Crystal  Space group  Case  Method  Remark  Result  measured
FeNiAs  P4/nmm, no. 129  -  r²SCAN  -  enthalpy of formation -0.13 eV/atom  -
VO2(M1)  -  -  r²SCAN  -  enthalpy of formation -2.62 eV/atom  formation enthalpy -713.8 kJ/mol (298 K, Kubaschewski thermochemical tables)
Sc2Rh  I4/mcm, no. 140  -  r²SCAN  the magnetic order is undecided  magnetic moment per atom 0.08 μ_B/atom  -
Cs4(CN)Br3  R3m, no. 160  -  r²SCAN  -  V/N 43.2 A^3/atom  -
Be2SiC2  P-4m2, no. 115  -  r2SCAN+rVV10  -  magnetic moment per atom 0.00 μ_B/atom  -
MgAl2TeSe3  Pnma  -  HSE  -  calculated min. direct gap 2.28 eV  -
Ra2Sb2Te3  R-3m, no. 166  -  HSE06 with spin-orbit coupling  -  calculated E_gap 0.53 eV  -
K4BN2Cl  Cmmm, no. 65  -  r²SCAN  -  calculated min. direct gap 0.97 eV  -
La3TiO6  P-1, no. 2  -  r2SCAN+U  -  maximum atomic magnetic moment μ_max 0.68 μ_B; saturation magnetic polarisation Js 0.00 T; energy change from FM to the most stable non-FM ordering -2 meV per magnetic atom  -
wurtsalt ZnZrN2  -  -  diffusion Monte Carlo on cohesion (with LDA's fixed nodes)  -  atomisation energy per atom calculated with diffusion QMC 5.18 eV/atom  -
Y3HfPt4PbBi3  P-43m, no. 215  temperature: 300, doping: 20  scattering in proportion to the density of states in r2SCAN with spin-orbit coupling  -  S (n-type, 10²⁰ cm⁻³, 300 K, τ ∝ 1/DOS) -41 μV K⁻¹; Seebeck coefficient at 300 K and a hole concentration of 10²⁰ cm⁻³ (scattering rate proportional to the DOS) 43 μV K⁻¹  -
Fe2Pd6B  Fm-3m, no. 225  (311) face  r²SCAN  -  E_surf 1.71 J m⁻²  -
CaIr2O5  P4_2/mnm, no. 136  -  r²SCAN  -  enthalpy of formation -1.46 eV/atom  -
rocksalt ThC  -  (100) face  GGA-PBEsol  -  E_surf 0.98 J m⁻²  -
Sc3HfIrPt3BiSb3  R3m, no. 160  (0001) face  r²SCAN  may be polar  E_surf 1.52 J m⁻²  -
Bi2B9S9  P-3m1, no. 164  -  r2SCAN+rVV10  -  V/N 17.3 A^3/atom  -
Mn4Ni3Al  Imm2, no. 44  -  r²SCAN  -  V/N 12.4 A^3/atom  -
ScMg3TiSb4  Pm, no. 6  -  r2SCAN+rVV10  -  maximum atomic magnetic moment μ_max 0.84 μ_B; saturation magnetic polarisation Js 0.00 T; spin polarization ratio at the Fermi energy (absolute value) 0.00 %; energy change from FM to the most stable non-FM ordering -10 meV per magnetic atom  -
MoReO6  P4/nmm, no. 129  -  r2SCAN+U  -  calculated density 5.82 g/cc; energy relative to competing phases 20 meV per atom; density of states at the Fermi level 0.18 per eV per atom  -
Sr3Al3TaSi2O14  P321  -  an optimally tuned hybrid with spin-orbit coupling  -  calculated E_gap 8.01 eV  -
TlPb2O2I  P2_1/m, no. 11  -  r2SCAN+rVV10  -  calculated density 8.34 g/cc; energy relative to competing phases 10 meV per atom; atomisation energy per atom 3.70 eV/atom  -
NdInVN3  Imm2  -  r²SCAN  -  enthalpy of formation -0.97 eV/atom  -
maricite-type AgMnVO4  -  -  r2SCAN+U  -  enthalpy of formation -1.89 eV/atom  -
Zr2TiCo3NiSn3  P3m1, no. 156  -  GGA-PBEsol  -  enthalpy of formation -0.56 eV/atom  -